Computed values

Within RPBE, CsGaF₄ [I4̄m2] is found to have an average electron effective mass of 0.71 mₑ. rock-salt ZnO [Fm-3m] was studied in PBE+D3, where its volume equals 10 A^3/atom. Measurements on ZnO (P63mc) find a volume of 11.90 Å³/atom (293 K, diffraction). Co₃BN₃ [P4/mmm] was studied in rVV10 (remark: not the ground state), where its density of states N(E) averaged over approximately EF ± 0.2 eV equals 0.745 states/eV per atom, its spin polarization near EF equals -4.16 % and its largest single-site spin moment (m_max) equals 1.252 Bohr magnetons. Within PET-OMat-S+D3(BJ) (machine-learned potential), Cs4CdNi3F12 [R-3m] is found to have a volume of 17 A^3/atom. In experiments on Cs4CdNi3F12 (R-3m), the volume is 16.70 Å³/atom (diffraction). Ni2In-type magnesium stannide was studied in DFT-PBEsol, where its Drude ħω_p (rms average over x, y and z) equals 5.971 eV, its unscreened plasma frequency along c equals 6.244 eV, its direction-averaged ρλ equals 13.35 10⁻¹⁶ Ω m², its ρλ perpendicular to the c-axis equals 14.08 10⁻¹⁶ Ω m² and its ρ0 × λ (∥ c) equals 12.10 10⁻¹⁶ Ω m². Within DFT-PBEsol, gamma-titanium aluminide [P4/mmm] (+2% uniaxial strain along [100]) is found to have a density of states N(E) averaged over approximately EF ± 0.2 eV of 0.901 states/eV per atom, a ⟨vF⟩ of 3.723 10⁵ m/s, an elastic strain energy of 3.010 meV per atom and a uniaxial stress (tension positive) of 2.939 GPa. Within Stillinger-Weber (force field), CdHg2Te3 [Imm2] (-2.4% biaxial strain in the (001) plane) is found to have an elastic strain energy of 6.673 meV per atom and an avg. in-plane stress (+ = tension) of -1.340 GPa. Within r2SCAN+rVV10, Mn2FePd9 [P4/mmm] is found to have a largest single-site spin moment (m_max) of 4.150 Bohr magnetons. Au3In5Sn3Sb [Amm2] was studied in DFT-PBEsol, where its largest Sb–ligand distance in the first coordination shell equals 3.141 Å. Within DFT-PBEsol, BaSrHfTiO6 [F-43m] (at 5 GPa) (remark: without LO-TO splitting) is found to have a top zone-centre optical mode of 849 cm⁻¹. Within DFT-PBEsol, MgZnO2 [I41/amd] (+1% uniaxial strain along [100]) is found to have a lowest zone-center optical phonon frequency (negative if imaginary) of 152.3 cm⁻¹, a mean electronic dielectric constant ε∞ of 4.197 and a n_avg (long-wavelength limit, mean over directions) of 2.049. RuCo [R3̄m] was studied in DFT-r2SCAN (remark: not the ground state), where its density of states N(E) averaged over approximately EF ± 0.2 eV equals 1.248 states/eV per atom, its ⟨vF⟩ equals 4.099 10⁵ m/s, its spin polarization near EF equals -11.77 % and its largest single-site spin moment (m_max) equals 1.871 Bohr magnetons. Within MS2, high quartz (silicon dioxide) (+4.5% biaxial strain in the (0001) plane, other dimensions held) is found to have a computed Eg (direct) of 5.700 eV. Experiment gives unstrained SiO2 (P42/mnm) an optical gap of 8.75 eV (single crystal, 290 K, optical absorption threshold). Ba₂ZrTiO₆ [P4/mmm] was studied in MACE-MPA-0+D3(BJ) (machine-learned potential), where its formation energy equals -3.4 eV per atom. GeZrN₂ [P6̄m2] was studied in DFT-r2SCAN (remark: doubtful), where its density of states N(E) averaged over approximately EF ± 0.2 eV equals 0.192 states/eV per atom. Within DFT-PBE, RuNi [R3̄m] (-0.75% biaxial strain in the (0001) plane) is found to have a computed bandgap energy of 0.0 eV.